formula, space group, case, theory, remark, result, experiment
FePtPd2Ni2, C2, "(100) surface, 8.7 Å film", r²SCAN, -, net magnetization 1.0 μB per atom, -
ordered In₀.₄Ga₀.₆N, "C2, no. 5", -, HSE06+D3(BJ), -, theoretical band-gap energy 1.8 eV, "In0.4Ga0.6N (alloy, P63mc): band gap 2.05 eV (film, optical transmission)"
TiSnO₄(010) slab, "Cmmm, no. 65", film 13.3 angstroms in thickness, GGA-PBEsol, -, ⟨dNN⟩ 1.961 Å; film thickness t from the outermost nuclear positions 12.54 Å; closest atom–atom distance 1.847 Å, -
ordered Na₀.₅Li₀.₅TaO₃, "R3, no. 146", -, r²SCAN, -, cell parameter a 5.286 Å; c lattice constant 14.81 Å, -
CaIn₂Si₂, "P4mm, no. 99", -, r²SCAN, -, formation energy from the elements 0.0 eV per atom, -
TiTaSi4, P21/m, -, rSCAN, -, theoretical band-gap energy 0.0 eV, -
PdS2, Pbca, -, WC, -, formation energy from the elements -0.4 eV per atom, "formation enthalpy -81 kJ/mol (298 K, thermochemical tables)"
roquesite (CuInS₂), -, "Te atom occupying a S lattice site (Te_S), 1 out of 16", GGA-PBEsol, -, ΔE_sub 0.9 eV, -
HfZr₂N₃(001) slab, "I4/mmm, no. 139", film 13.6 angstroms in thickness, GGA-PBEsol, -, work function Φ 2.2 eV, -
TaVO5, P21/m, "(010) surface, 3.7 Å film", r2SCANh, -, theoretical band-gap energy 3.1 eV, -
cuprite-type Ag₂O, "Pn3̄m, no. 224", -, DFT-LDA, -, V/N 17 Å³/atom, volume 17.98 Å³/atom (diffraction)
L12 Pt₃Zn, "Pm3̄m, no. 221", -, GGA-PBEsol, -, N(E) within ~0.2 eV of EF 0.889 states/eV per atom, -
Ni₂CuSn(001) slab, "Cmcm, no. 63", film 6.5 angstroms in thickness, MACE-MPA-0 (machine-learned potential), -, surface formation energy 1.2 J m-2, -
TiVTe₄, "P2/m, no. 10", "2D form, 2 layers thick", DFT-LDA, doubtful, work function Φ 4.9 eV, -
BN, P-6m2, "sheet, 4 layers", vdW-DF-cx, -, directional harmonic mean hole mass ⟨1/mh*⟩⁻¹ 0.936 m₀, -
TiW₂(001) slab, "Fmmm, no. 69", film 6.7 angstroms in thickness, SevenNet-l3i5 (machine-learned potential), -, surface formation energy 3.2 J m-2, -